Computed values

We ran r²SCAN+rVV10 on HfZr₃Pd₂ in P4mm and found that its D(E) averaged from about 0.2 eV below to about 0.2 eV above EF is 0.657 states/eV per atom.
We ran r2SCAN meta-GGA on the (100) surface of VIr5 in Cmmm (7.6 Å film) and found that its E_vac − EF is 5.24 eV.
We ran r2SCAN meta-GGA on a Cd-on-Al substitution (Cd_Al) in YPd₂Al₃ in P6/mmm (1-in-18 replacement) and found that its D(E) averaged from about 0.4 eV below to about 0.4 eV above EF is 0.408 states/eV per atom.
When a Pd-on-Ir substitution (Pd_Ir) in Nb₂Ir₂GaBi in Fdd2 (1-in-8 replacement) is calculated with DFT-LDA (remark: doubtful: it includes the strain energy of another functional's geometry), the substitution energy is 0.94 eV.
When the (001) facet of inverse trirutile WV₂O₆ (8.6 Å slab) is calculated with DFT (PBEsol), the net magnetic moment μ is 0.44 μ_B/atom.
When a Ga-on-Au substitution (Ga_Au) in Ni₃AuC in Pm-3m (1-in-8 replacement) is calculated with MS-PBEl (remark: doubtful: it includes the strain energy of another functional's geometry), the substitution energy is -1.44 eV.
When a neutral Au antisite on the Rh site (Au_Rh) in RhAu₂Bi₄ in C2/m (pure-element reservoirs, 28-atom supercell) is calculated with DFT-LDA (remark: doubtful: it includes the strain energy of another functional's geometry), the formation energy E_f is 0.31 eV.
We ran HSE03 on a neutral Fe antisite on the Ge site (Fe_Ge) in Mn₄FeGe₃ in P-31m (periodic cell with 32 atoms) and found that its D(E) averaged from about 0.4 eV below to about 0.4 eV above EF is 0.330 states/eV per atom, its spin polarization near the Fermi level is -26.26 %, its total magnetization of the cell is 69.56 μB and its max. atomic spin moment ms is 3.935 μB.
We ran r2SCAN meta-GGA on KRhTe₂ in R3m and found that its bulk modulus is 46 GPa.
When a neutral Cd vacancy (V_Cd) in CdNiC₂O₆ in R-3 (periodic cell with 40 atoms) is calculated with SOGGA, the computed max. energy gap near EF is 0.830 eV and the computed energy gap between occupied and unoccupied states is 0.020 eV.
We ran BEEF-vdW on the (010) facet of Ca₃Ag₂Ge₄ in C2/m (6.5 Å slab) and found that its D(E) averaged from about 0.2 eV below to about 0.2 eV above EF is 0.486 states/eV per atom.
When Ta5Pd in P4/mmm is calculated with PET-OMAD-S (machine-learned potential), the formation energy from the elements is -0.10 eV atom⁻¹.
When Si₆Ge₅C in P31m is calculated with PET-MAD-S 1.6 (machine-learned potential), the formation energy from the elements is 0.09 eV atom⁻¹.
When NiPd₃Cu₂Sn₂ in Pmmm is calculated with MACE-MPA-0 (machine-learned potential), the transverse wave speed cT in a polycrystalline solid is 2.149 km/s and the elastic-constant Debye temperature TD is 289.4 K.
We ran HSE06 hybrid DFT on scheelite-type potassium tetraoxoruthenate(VII) and found that its D(E) averaged from about 0.4 eV below to about 0.4 eV above EF is 0.006 states/eV per atom and its max. atomic spin moment ms is 0.446 μB. When it is measured, the ordered moment is 0.57 μB (for Ru, 3.5 K, neutron powder diffraction).
When the (11-20) surface of HfAuZn4 in P6/mmm (6.4 Å film) is calculated with HSE06 hybrid DFT, the D(E) averaged from about 0.2 eV below to about 0.2 eV above EF is 0.343 states/eV per atom.
We ran HISS on the (001) facet of lanthanum yttrium sulfide in P2₁/m (15.6 Å slab) (remark: doubtful: it includes the strain energy of another functional's geometry) and found that its surface energy γ is 0.68 J/m2.
When V₈Sn in I4/mmm is calculated with DFT (PBEsol), the formation energy from the elements is -0.03 eV atom⁻¹.
We ran DFT (PBEsol) on CdHgZn₂Se₄ in Pm and found that its formation energy from the elements is -0.49 eV atom⁻¹.
When a neutral Sr vacancy (V_Sr) (site 2 of 2) in Sr₃HfNb₂O₉ in P4/mmm (periodic cell with 30 atoms) is calculated with r²SCAN+SOC, the D(E) averaged from about 0.4 eV below to about 0.4 eV above EF is 0.172 states/eV per atom.
When a (10-11) surface slab of Co₂PtNi₂ (ca. 9 Å thick, in the ordered crystal's own setting) is calculated with PBEsol+SOC, the net magnetic moment μ is 1.04 μ_B/atom.
We ran HISS on the (010) surface of Ni2AlP in P21/c (5.4 Å film) and found that its computed band-gap energy is 0.00 eV.
When WSTe in Pm is calculated with sX-LDA, the computed minimum vertical band gap is 1.296 eV and the mh* (harmonic average over directions) is 1.373 m_e.
We ran DFT (PBEsol) on CsBi2F7 in Cmmm (remark: without LO-TO splitting) and found that its highest optical phonon frequency at Γ is 443 1/cm.
We ran r²SCAN+D4 on the (100) facet of RbK₄F₅ in C2/m (11.0 Å slab) and found that its surface energy γ is 0.65 J/m2.
When a Cd-on-Ag substitution (Cd_Ag) (site 1 of 2) in BaAg₂SnSe₃Te in P1 (1-in-8 replacement) is calculated with r2SCAN meta-GGA, the substitution energy is 0.26 eV.
We ran r2SCAN meta-GGA on an In-on-Sn substitution (In_Sn) in SnTe₃ in P4/mmm (1-in-8 replacement) and found that its lattice parameter a is 4.495 angstrom, its length of lattice vector c is 6.407 angstrom, its average of the 6 shortest interatomic distances from the doping site is 3.188 angstrom and its relative change in volume per atom is -0.221 %.
We ran r²SCAN+D3(BJ)-ATM+SOC on W₅S₇Se₃ in Cm (remark: doubtful: it includes the strain energy of another functional's geometry) and found that its formation energy from the elements is -0.86 eV atom⁻¹.
We ran DFT (PBEsol) on La₄Pd₄ZnSn₃ in Pm and found that its formation energy from the elements is -0.86 eV atom⁻¹.
We ran r²SCAN+rVV10 on a Ti-on-Y substitution (Ti_Y) in Ba₃YSb₃ in C2/c (1-in-4 replacement) and found that its total magnetization of the cell is 1 μB and its max. atomic spin moment ms is 1.041 μB.
We ran r2SCAN meta-GGA on the (100) surface of RbLi2F3 in I4/mmm (5.8 Å film) and found that its conduction band minimum below the vacuum level is 0.58 eV.
We ran HSE06 hybrid DFT on Cd₄ZnHgS₄Se₂ in Cm and found that its computed band-gap energy is 1.83 eV.